We ran PW91 on CaAl2HfO6 (space group Imm2) (at 6 GPa) and found that its calculated smallest direct gap is 4.176 eV.
When VTaO5 (space group No. 10) is calculated with HSEsol, the calculated smallest direct gap is 2.344 eV.
When GaBN2 (space group No. 25) (under 4.5 GPa) is calculated with PBE0@PBE, the calculated smallest direct gap is 4.635 eV.
We ran PW91 on a freestanding sheet of GaSe (-0.5% uniaxial strain along the shortest lattice vector) and found that its calculated smallest direct gap is 1.948 eV.
We ran PBE+D3(BJ) on GeS2 (space group No. 154) and found that its calculated smallest direct gap is 1.834 eV.
We ran PBE on Ge6SiO8 (space group P63mc) and found that its calculated smallest direct gap is 2.783 eV.
We ran HSE06 on ideal β-cristobalite SiO2 and found that its calculated smallest direct gap is 7.120 eV. Measurements on SiO2 (P42/mnm) find an optical gap of 8.75 eV (single crystal, 290 K, optical absorption threshold).
We ran HSE06 on ordered Ga0.5Al0.5Sb0.25P0.25As0.5 (space group No. 39) (-3% (010) biaxial strain) and found that its calculated smallest direct gap is 1.100 eV.
When monoclinic HfO2 (space group P21/c) is calculated with PBEsol, the calculated smallest direct gap is 3.979 eV. In the lab, it shows a smallest direct gap of 5.61 eV (monoclinic, powder, 300 K, diffuse reflectance).
We ran HSEsol on WTiO5 (space group No. 26) and found that its calculated smallest direct gap is 2.005 eV.
We ran HSE03 on SnGeSi4 (space group Imm2) and found that its calculated smallest direct gap is 0.713 eV.
We ran r2SCAN+rVV10 on Pb3ZnO4 (space group No. 99) (uniaxial [100] strain of +1%) and found that its calculated smallest direct gap is 1.981 eV.